* Mg2TiGeO6 [R3, no. 146], using the Mg2SnGeO6 cell parameters: LAK calculated band gap 3.63 eV
* ordered Hf0.25Ti0.75Si [Pmmn, no. 59]: GGA-PBEsol DOS near EF (about ±0.4 eV) 0.575 states/eV per atom
* Sr2TiNbO6 [I4/m], -3% biaxial strain in the (001) plane: AM05 calculated band gap 0.00 eV
* ScZnAlO4 [R3m]: rigid-ion Morse (force field) average volume per atom 10.7 Å^3/atom
* CoCu3 [I4/mmm, no. 139]: GGA-PBEsol DOS near EF (about ±0.2 eV) 1.202 states/eV per atom, average vF 1.855 10⁵ m/s, spin polarization P close to the Fermi level -74.34 %, largest on-site spin moment 1.333 μ_B, Drude ħω_p (rms average over x, y and z) 5.425 eV, ab-plane unscreened plasma frequency 5.214 eV
* ordered Hf0.5Zr0.5O2 [Pc, no. 7], uniaxially strained by -0.8% along [001]: GGA-PBEsol strain energy per atom 0.762 meV/atom, axial stress under uniaxial loading (tensile positive) -2.547 GPa
* HfNbMo2 [P2/m, no. 10]: GGA-PBEsol average volume per atom 17.0 Å^3/atom
* AgGaSSe [P3m1, no. 156], using the InGaSSe cell parameters: optB88-vdW DOS near EF (about ±0.2 eV) 0.395 states/eV per atom
* GaAs [P63mc, no. 186], using the InAs cell parameters: DFT-LDA (remark: without LO-TO splitting) highest Γ-point phonon frequency 209 cm⁻¹ [experiment: unstrained GaAs (F-43m): highest zone-centre phonon = 268.2 cm⁻¹ (far-infrared ellipsometry)]
* cubic PbHfO3 [Pm-3m, no. 221]: GGA-PBE average volume per atom 14.4 Å^3/atom [experiment: PbHfO3 (Pbam): volume = 13.97 Å³/atom (diffraction)]
* TiNi4Al [F-43m, no. 216], ε_biax = -0.8% in the (001) plane: MEAM (force field) strain energy per atom 1.110 meV/atom, mean in-plane stress (negative in compression) -1.834 GPa
* Li3CuB4C4 [P2/m, no. 10]: GGA-PBEsol average volume per atom 7.7 Å^3/atom
* CrFeB8 [C2/m, no. 12]: GGA-PBE average volume per atom 7.4 Å^3/atom
* Mg2TlZn [F-43m, no. 216], using the Mg2TlAl cell parameters: r²SCAN calculated band gap 0.00 eV
* MgZn6O7 [C2/m, no. 12]: MACE-MPA-0+D3(BJ) (machine-learned potential) lowest zone-centre optic mode frequency (negative when imaginary) 121.7 cm⁻¹
* HfSnS2Se2, freestanding sheet, uniaxially strained in-plane by +1.5%, normal to a shortest lattice vector: GGA-PBEsol E_vac − EF 5.85 eV
* BaCaNb2O6 [P4/mmm, no. 123]: MACE-MPA-0 (machine-learned potential) elastic stiffness constant C44 38.68 GPa, νH 0.334, longitudinal wave speed cL in a polycrystal 6.762 km s⁻¹, transverse elastic wave velocity in the polycrystal 3.376 km s⁻¹, Debye temperature from elastic wave velocities 471.1 K
* SbBiN2O [Cc, no. 9]: r²SCAN average volume per atom 16.5 Å^3/atom
* bilayer iridate Sr3Ir2O7 [Ccce, no. 68], uniaxially strained by -2% along [100]: GGA-PBEsol average volume per atom 12.9 Å^3/atom
* La3VIn4 [Cmcm, no. 63]: GGA-PBE enthalpy of formation -0.27 eV per atom
* Hf2ZrTiN4Br4, sheet, +2.25% biaxial strain in its plane: r²SCAN (remark: doubtful) conduction band minimum below the vacuum level 5.20 eV
* La4Pt3O10 [I4/mmm, no. 139]: GGA-PBEsol density ρ 9.328 g/cm^3, average distance from each atom to its closest neighbor 2.155 Å, a-axis lattice constant 4.045 Å, c 28.31 Å, mean bond length between the Pt site and its 6 nearest neighbours 2.059 Å
* SnBi4Te7 [P-3m1], +1.5% biaxial strain in the (0001) plane, other dimensions held: rev-vdW-DF2 calculated minimum direct band gap 0.292 eV
* ordered ZnSe0.5Te0.5 [P3m1, no. 156], ε_biax = -1% in the (11-20) plane: PET-MAD-S 1.6 (machine-learned potential) average volume per atom 25.3 Å^3/atom